crystal	symmetry	functional	V/N [Å³ per atom]	lab value
CsCmSiS4	No. 62	r2SCAN+rVV10	26.8	-
Th(C2O4)2·2H2O	C2/c	r2SCAN+rVV10	10.9	volume = 11.32 Å³/atom (296 K, diffraction)
Sb4Te2Se	No. 166	r2SCAN+rVV10	31.0	-
SnAg2SrSeS3	No. 1	r2SCAN+rVV10	24.2	-
FeSb2F12	No. 2	r2SCAN+U+rVV10	13.0	-
Cs5Rb2Au5	C2/m	r2SCAN meta-GGA	49.2	-
Hf4SrS8	No. 166	r2SCAN meta-GGA	24.8	-
InBa2F8	No. 2	r2SCAN meta-GGA	15.9	-